With MACE-MPA-0 (machine-learned potential), we obtain for PtAgCu3 in R3m (+2.4% biaxial strain in the (11-20) plane) a volume per atom of 14.5 Å³ per atom.
With PBE+D3, we obtain for Ga4Al3As6Bi in I-4m2 a volume per atom of 24.6 Å³ per atom.
Calculations on ThCr2B6 in Immm (-2% uniaxial strain along [001]) with SevenNet-l3i5 (machine-learned potential) yield a volume per atom of 9.4 Å³ per atom. When unstrained ThCr2B6 (Immm) is measured, the volume is 9.67 Å³/atom (diffraction).
With MACE-MPA-0 (machine-learned potential), we obtain for rhombohedral AlInO<sub>3</sub> in R3m (-3% biaxial strain in the (11-20) plane) a volume per atom of 10.9 Å³ per atom.
Calculations on rhombohedral C<sub>5</sub>CrTi<sub>4</sub> in R-3m (-1.5% biaxial strain in the (0001) plane) with GGA-PBE yield a volume per atom of 9.6 Å³ per atom.
With LDA, we obtain for pyrite-type magnesium ditelluride (-0.75% biaxial strain in the (111) plane) a volume per atom of 27.7 Å³ per atom. Measurements on unstrained MgTe2 (Pa-3) find a volume of 28.89 Å³/atom (diffraction).
Calculations on orthorhombic Al<sub>4</sub>Co<sub>2</sub>MnNi in Cmmm (Cmmm order with 71% unlike pairs) with SevenNet-l3i5 (machine-learned potential) yield a volume per atom of 12.1 Å³ per atom.
With PET-MAD-S 1.6 (machine-learned potential), we obtain for CdPbSSe in R3m a volume per atom of 24.6 Å³ per atom.